We ran r²SCAN+rVV10 on orthorhombic yttrium silver telluride (Y2AgTe) in Cmcm and found that its states at Fermi level with spin-orbit coupling is 0.57 per eV per atom. When monoclinic C5H8Cl3MnNO in P21/c is calculated with r²SCAN+rVV10, the formation energy is -0.6 eV per atom. We ran r2SCAN on monoclinic scandium zinc antimonide (ScZnSb2) in Cm and found that its states at the Fermi level is 0.41 per eV per atom. We ran r2SCAN on MnFe2Ir in P4/mmm and found that its log moment slope with log volume is 0.80 and its hydrostatic bulk modulus is 182 GPa. We ran r²SCAN+U on monoclinic vanadium molybdenum oxide (VMoO2) in Pc and found that its distance to the next valence band of its spin is 0.17 eV. We ran r²SCAN+U on monoclinic molybdenum oxide (Mo9O26) in P2/c and found that its bulk modulus is 99 GPa. When monoclinic La2Zn intermetallic in C2/m is calculated with r2SCAN, the volume is 30 Å³ per atom. We ran r2SCAN on tetragonal lutetium molybdenum oxide (Lu2MoO6) in I-42m and found that its bulk over shear modulus is 2.97, its longitudinal sound speed is 5.30 km/s, its transverse sound speed is 2.55 km/s, its mean sound speed is 2.87 km/s, its Debye temperature is 359 K and its minimum lattice thermal conductivity is 1.0 W/(m K). When monoclinic K2CmF7 in C2/c is calculated with r2SCAN, the formation energy is -3.0 eV per atom. When rhombohedral potassium thallium nickel fluoride (K3Tl3NiF8) in R-3m is calculated with r²SCAN+U, the energy above hull is 65 meV/atom, the density is 5.23 g/cm³ and the formation energy with spin-orbit coupling is -2.337 eV/atom. When tetragonal TiCoNi2 intermetallic in I4/mmm is calculated with r2SCAN, the formation energy is -0.3 eV per atom. We ran r2SCAN on SrCdSbH in P3m1 and found that its electron density of states mass is 1.1 m_e, its effective density of conduction states at 300 K is 2.9e+19 per cm³, its distance to the next conduction band is 0.72 eV, its hole mass is 0.45 m_e, its hole density of states mass is 0.81 m_e and its effective density of valence states at 300 K is 1.8e+19 per cm³. When triclinic thallium mercury rhenium chloride (Tl2HgReCl8) in P-1 is calculated with r²SCAN+rVV10, the magnetic moment is 0.0 μB per atom. When hexagonal barium calcium indium oxide (BaCa2In6O12) in P-6 is calculated with r2SCAN, the energy above hull is 0.0 meV/atom, the cohesive energy is 4.84 eV/atom and the density is 6.60 g/cm³. In experiments on SiO2 (P3221), the volume is 12.56 Å³/atom (diffraction). When monoclinic SiO2 in P21/c is calculated with r2SCAN, the volume is 14 Å³ per atom. When triclinic ScKHBP2O9 in P-1 is calculated with r2SCAN, the computed least direct gap is 5.61 eV. We ran r2SCAN on orthorhombic V4AlSn intermetallic in Cmmm and found that its field gradient Vzz (Al) is -2.75 ×10²¹ V/m², its field gradient's asymmetry (Al) is 0.25, its quadrupole coupling size (Al) is 9.73 MHz, its highest NQR line (Al) is 2.89 MHz, its field gradient Vzz (Sn) is -10.1 ×10²¹ V/m² and its field gradient's asymmetry (Sn) is 0.26. When BaSr3Bi4O12 in P1 is calculated with r2SCAN, the nearest neighbours (Bi–O) is 2.12 Å, the nearest neighbours (Sr–O) is 2.51 Å and the nearest neighbours (Ba–O) is 2.65 Å. We ran r²SCAN+rVV10 on Rb3Ce2PuS6 in C2/m and found that its magnetic moment is 0.6 μB per atom. When rhombohedral copper sulfide (Cu9S5) in R-3m is calculated with r2SCAN, the resistivity times mean free path along worst axis is 75.5 ×10⁻¹⁶ Ω m². We ran r2SCAN on orthorhombic ScPdGa2 intermetallic in Cmcm and found that its interband ε2 (0.5 eV) is 40, its interband ε2 (0.75 eV) is 25, its interband ε2 (1 eV) is 29, its interband ε2 (1.25 eV) is 30, its interband ε2 (1.5 eV) is 25 and its interband ε2 (2 eV) is 20. We ran r²SCAN+rVV10 on monoclinic thallium zinc gallium bromide (TlZnGaBr4) in P21/m and found that its electrons per atom (filled shells, Tl 6s) is 2.0, its band centre from the valence band top (filled shells, Tl 6s) is -3.71 eV, its electrons per atom (filled shells, Tl 6p) is 0.8, its electrons per atom (filled shells, Zn 3d) is 10, its band centre from the valence band top (filled shells, Zn 3d) is -6.08 eV and its electrons per atom (filled shells, Ga 4s) is 2.0. We ran r2SCAN on UN in R-3m and found that its field gradient Vzz (N) is -0.42 ×10²¹ V/m², its field gradient's asymmetry (N) is 0.00, its quadrupole coupling size (N) is 0.207 MHz and its highest NQR line (N) is 0.155 MHz. When monoclinic ThAg3Br2Cl6 in C2/m is calculated with r²SCAN+rVV10, the field gradient Vzz (Th) is 11.4 ×10²¹ V/m², the field gradient's asymmetry (Th) is 0.23, the quadrupole coupling size (Th) is 855 MHz, the highest NQR line (Th) is 254 MHz, the field gradient Vzz (Br) is -31.4 ×10²¹ V/m² and the field gradient's asymmetry (Br) is 0.84.